Computed values

| Formula | Space group | Case | experiment | Method | Remark | Result |
|---|---|---|---|---|---|---|
| WSeTe | - | sheet, bilayer, one layer rotated by 180°, Se at the hollow site | - | rev-vdW-DF2 | doubtful | conduction band minimum below the vacuum level 3.43 eV |
| AgCuNiIn | P4/mmm | 2 + 2 superlattice | - | PBE | - | volume per atom 15.4 A^3/atom |
| HfZrGeSiS2 | Pmm2 | superlattice, 1/1 stacking | - | PBEsol | - | mean Hf–neighbor distance (9 nearest neighbors) 2.722 angstrom |
| Zr2MoWN4 | P-6m2 | superlattice, 2/2 stacking | - | PET-MAD-S 1.6 (machine-learned potential) | - | volume per atom 12.8 A^3/atom |
| Fe2SeTe | P-6m2 | - | - | PBE | - | DOS within ~0.4 eV of EF 1.064 states/eV per atom; degree of spin polarisation around EF -43.17 %; largest atomic spin magnetic moment 2.236 Bohr magnetons |
| Li4Ag2BiSb | P-4m2 | 2 + 2 superlattice | - | r²SCAN | - | E_form -0.45 eV/atom |
| Mo3Ir | Pm-3n | - | - | PBE | - | E_form -0.11 eV/atom |
| NbMoSe2S2 | P3m1 | superlattice, 2/2 stacking | - | LDA | doubtful: it includes the strain energy of another functional's geometry | E_form -0.98 eV/atom |
| Cs2Pb2Br3Cl3 | R-3m | 2 + 2 superlattice | CsPbBr1.5Cl1.5 (alloy, Pnma): band gap 2.6 eV (diffuse reflectance) | PBE | - | calculated energy band gap 1.58 eV |
| strontium titanate | P4mm | - | SrTiO3 (Pm-3m): volume 11.85 Å³/atom (diffraction) | PBE | - | volume per atom 12.3 A^3/atom |
| silver indium telluride | I-42d | - | volume 33.02 Å³/atom (diffraction) | MACE-MPA-0 (machine-learned potential) | - | volume per atom 35.1 A^3/atom |
| WC-type niobium nitride | - | - | - | PBEsol | - | DOS within ~0.4 eV of EF 0.134 states/eV per atom |